First-principles data

When triclinic RuLi4H4F (P-1) is calculated with r2SCAN+rVV10, the theoretical least direct gap is 1.58 eV.
When griceite (lithium fluoride) is calculated with HSE06 hybrid DFT, the theoretical least direct gap is 11.79 eV. In the lab, LiF (Fm-3m) shows a band gap of 13.6 eV (direct, at zone centre).
When rhombohedral Zn2Mg4As2Te3 (R-3m) is calculated with HSE06 hybrid DFT, the theoretical least direct gap is 1.68 eV.
When hexagonal GeAs (germanium arsenide) (P6_3/m) is calculated with HSE06 hybrid DFT, the theoretical least direct gap is 1.91 eV. Experiment gives GeAs (monoclinic layered, C2/m) a band gap of 0.8 eV (single crystal, 77 K, scanning tunnelling spectroscopy).
We ran HSE06 hybrid DFT on tetragonal Zr2O2SeS (P4/nmm) and found that its theoretical least direct gap is 1.35 eV.
We ran HSE06 hybrid DFT on cubic HfBaNaSbO6 (F-43m) and found that its theoretical least direct gap is 5.36 eV, its density is 6.96 g/cm³ and its energy above competing phases is 21 meV/atom.
We ran HSE06 hybrid DFT on triclinic Nb2Sr5O10 (P1) and found that its theoretical least direct gap is 4.45 eV.
We ran HSE06 hybrid DFT on MgAgAs-type PtTiGe and found that its theoretical least direct gap is 2.57 eV.